## Ba₃N (P-31m), neutral boron interstitial, in the barium-rich limit, using a cell of 24 atoms
GGA-PBEsol results
defect formation enthalpy ΔH_f: 0.76 eV

## Pt₃TeSe₅ (P3m1)
r2SCAN+D3(BJ) results
unit-cell parameter a: 3.792 Å
c-axis length: 15.44 Å

## ordered Mg₀.₅Zn₀.₅Se (10-10) (R-3m), 7.7 Å thin film
r2SCAN+rVV10 results
CBM depth below vacuum: 4.52 eV

## Mn2SbPSe6 (R3), sheet, 2 layers
rVV10 results
energy of cleavage: 0.43 J m-2

## Cd₂HgS₃ (P3m1)
GGA-PBE results
formation enthalpy: -0.46 eV per atom

## InGa₅P₃As₃ (Pm), sulfur dopant on a phosphorus site (next to 3 Ga and 1 In), 1 out of 6
LDA results
calculated largest gap near E_F: 0.355 eV
calculated energy separation between the highest filled and lowest empty states: 0.000 eV

## YNaOS (P3m1)
GGA-PBEsol results
formation enthalpy: -1.96 eV per atom

## PtS₂ (P-3m1), freestanding sheet, N = 3 layers
HSE results
calculated band gap E_g: 1.10 eV
experimental value: PtS2 (1T layered, P-3m1): band gap 1.03 eV (few layers, film, 3.8 nm, 77 K, STS)